Computed values

rutile-type cobalt(II) fluoride, (001) biaxial strain, ε = -0.8% by r2SCAN+rVV10 -> largest spin moment on one atom 2.603 μB, energy relative to the unstrained cell 0.707 meV/atom, mean in-plane stress, positive in tension -1.262 GPa; vs observed: unstrained CoF2 (rutile, P42/mnm): ordered moment 2.57 μB (powder, for Co, neutron diffraction)
Sc2Mo2MnGe3 (space group #72) by DFT-PBE -> largest spin moment on one atom 2.520 μB
YCr2SbO6 (space group #15) by DFT-r2SCAN -> largest spin moment on one atom 3.690 μB
Co7Zn6Ge2 (space group #227) by DFT-PBE -> largest spin moment on one atom 0.530 μB
CaCr4O7 (space group #15) by PBE+U -> largest spin moment on one atom 2.970 μB
NdNiPdAl3 (space group #194) by DFT-PBEsol -> largest spin moment on one atom 2.991 μB
Na2CuF4 (space group #14), [010] axis strained uniaxially by +1% by DFT-PBE -> largest spin moment on one atom 0.710 μB, energy relative to the unstrained cell 0.079 meV/atom, uniaxial stress, positive in tension 0.402 GPa
NaMnRhF6 (space group P42nm) by DFT-r2SCAN -> largest spin moment on one atom 4.590 μB
Hf3ZrV2 (space group #227) by DFT-PBE -> largest spin moment on one atom 0.000 μB
chromium(III) oxychloride, sheet by DFT-PBE -> largest spin moment on one atom 3.078 μB
K4CoO3 (space group #9) by PBE+U -> largest spin moment on one atom 2.540 μB
CuMn2AsSe4 (space group #8) by DFT-PBEsol -> largest spin moment on one atom 3.889 μB
Ba2Zr2Co3O8 (space group #139) by DFT-PBEsol (remark: doubtful) -> largest spin moment on one atom 1.299 μB
Fe2CoPd2 (space group I4mm) by DFT-PBEsol -> largest spin moment on one atom 2.806 μB
Li2V3SeO8 (space group #166) by DFT-r2SCAN -> largest spin moment on one atom 1.700 μB
manganese telluride (space group #194), under 6 GPa by HSEsol -> largest spin moment on one atom 4.099 μB; vs observed: MnTe (hexagonal NiAs type, P63/mmc) at ambient pressure: ordered moment 4.8 μB (for Mn, neutron diffraction)
Na2MnC2O6 (space group #14) by DFT-r2SCAN -> largest spin moment on one atom 4.560 μB
Rb2CrMnF10 (space group Pmc21) by PBE+U -> largest spin moment on one atom 2.950 μB
PbVSe3 (space group #221) by DFT-HSE06 (remark: not the ground state; doubtful) -> largest spin moment on one atom 1.799 μB
Cs2FeS2O8 (space group #166) by PBE+U -> largest spin moment on one atom 3.800 μB
SrMn4O6 (space group #115) by DFT-r2SCAN -> largest spin moment on one atom 3.770 μB
manganese niobate (space group #136), [110] axis strained uniaxially by +1.6% by DFT-PBEsol -> largest spin moment on one atom 3.864 μB, energy relative to the unstrained cell 2.544 meV/atom, uniaxial stress, positive in tension 4.521 GPa
KMnBO3 (space group #194) by DFT-r2SCAN -> largest spin moment on one atom 4.560 μB
VNbO4 (space group Imm2) by TPSS -> largest spin moment on one atom 1.611 μB